When 2H-YCuO2 (P63/mmc) (-2.4% biaxial strain in the (10-10) plane) is calculated with r²SCAN, the lattice constant c is 11.10 Å, the density is 5.132 g/cm³, the mean distance to the nearest neighbour is 1.904 Å, the shortest distance from Cu to its first shell of neighbours is 1.789 Å, the longest distance from Cu to its first shell of neighbours is 1.789 Å and the strain normal to the (10-10) plane is 2.080 %. Experimentally, unstrained YCuO2 (P63/mmc) has a = 3.522, c = 11.42 Å (powder).
We ran r²SCAN on CuBiS2 (I-42d) (remark: doubtful) and found that its lattice constant c is 11.29 Å.
When TaV2C2 (R-3m) (+1.6% biaxial strain in the (11-20) plane) is calculated with r²SCAN, the lattice constant c is 21.37 Å, the density is 8.965 g/cm³, the mean distance to the nearest neighbour is 2.069 Å, the shortest distance from V to its first shell of neighbours is 2.029 Å, the longest distance from V to its first shell of neighbours is 2.053 Å and the strain normal to the (11-20) plane is -0.806 %.
We ran r²SCAN on In2Ni3As (R-3m) (remark: doubtful) and found that its lattice constant c is 10.99 Å.
We ran r²SCAN on α-tungsten monoboride (I4_1/amd) (+4.5% uniaxial strain along [100]) and found that its lattice constant c is 16.69 Å, its density is 15.30 g/cm³, its mean distance to the nearest neighbour is 2.122 Å, its shortest distance from W to its first shell of neighbours is 2.322 Å, its longest distance from W to its first shell of neighbours is 2.449 Å and its mean transverse strain is -1.249 %. As measured, unstrained WB (α, MoB type, I41/amd) has a = 3.115, c = 16.93 Å. As measured, unstrained WB (δ, tetragonal, I41/amd) has a density of 16 g/cm³.
When Sc3InAlN5 (R3m) (+1.5% biaxial strain in the (10-10) plane) is calculated with r²SCAN, the lattice constant c is 38.94 Å, the density is 5.090 g/cm³, the mean distance to the nearest neighbour is 2.197 Å, the shortest distance from In to its first shell of neighbours is 2.286 Å, the longest distance from In to its first shell of neighbours is 2.323 Å and the strain normal to the (10-10) plane is -0.856 %.
We ran HSE on rhombohedral BiAlO3 (R3c) (+1% biaxial strain in the (10-10) plane) and found that its lattice constant c is 13.49 Å, its density is 8.379 g/cm³, its mean distance to the nearest neighbour is 1.943 Å, its shortest distance from Bi to its first shell of neighbours is 2.243 Å, its longest distance from Bi to its first shell of neighbours is 2.612 Å and its strain normal to the (10-10) plane is -0.555 %. Experiment gives unstrained BiAlO3 (perovskite, R3c) a density of 8.201 g/cm³ (from unit-cell volume). Experiment gives unstrained BiAlO3 (trigonal, R3c) a = 5.375, c = 13.393 Å.
We ran r²SCAN on La2NiAl4Ge2 (I4/mmm) (-1.2% biaxial strain in the (100) plane) and found that its lattice constant c is 19.73 Å, its density is 5.501 g/cm³, its mean distance to the nearest neighbour is 2.665 Å, its shortest distance from La to its first shell of neighbours is 3.064 Å, its longest distance from La to its first shell of neighbours is 3.191 Å and its strain normal to the (100) plane is 0.726 %.
When anatase titanium(IV) oxide (I4_1/amd) (-1% uniaxial strain along [100]) is calculated with HSE, the lattice constant c is 9.658 Å, the density is 3.911 g/cm³, the mean distance to the nearest neighbour is 1.920 Å, the shortest distance from O to its first shell of neighbours is 1.914 Å, the longest distance from O to its first shell of neighbours is 1.997 Å and the mean transverse strain is 0.397 %. Experimentally, unstrained TiO2 (anatase, I41/amd) has a = 3.78, c = 9.49 Å and a density of 3.894 g/cm³ (298 K).
We ran r2SCAN+D3(BJ) on 4Hb-tantalum(IV) selenide (-1.6% uniaxial strain along [11-20]) and found that its lattice constant c is 25.28 Å, its density is 8.647 g/cm³, its mean distance to the nearest neighbour is 2.584 Å, its shortest distance from Se to its first shell of neighbours is 2.582 Å, its longest distance from Se to its first shell of neighbours is 2.600 Å and its mean transverse strain is 0.321 %. Experimentally, unstrained TaSe2 (2H, P63/mmc) has a density of 8.66 g/cm³. Experimentally, unstrained TaSe2 (4Hb, P63/mmc) has a = 3.46, c = 25.188 Å.
When xenon(IV) fluoride (I4/m) is calculated with HSE06+D3 (remark: doubtful: two programs disagree under rVV10), the lattice constant c is 5.463 Å.
When V2Ru4ZnSi (P4/nmm) (+4.5% biaxial strain in the (100) plane) is calculated with r²SCAN, the lattice constant c is 12.46 Å, the density is 9.060 g/cm³, the mean distance to the nearest neighbour is 2.498 Å, the shortest distance from Zn to its first shell of neighbours is 2.598 Å, the longest distance from Zn to its first shell of neighbours is 3.091 Å and the strain normal to the (100) plane is -3.650 %.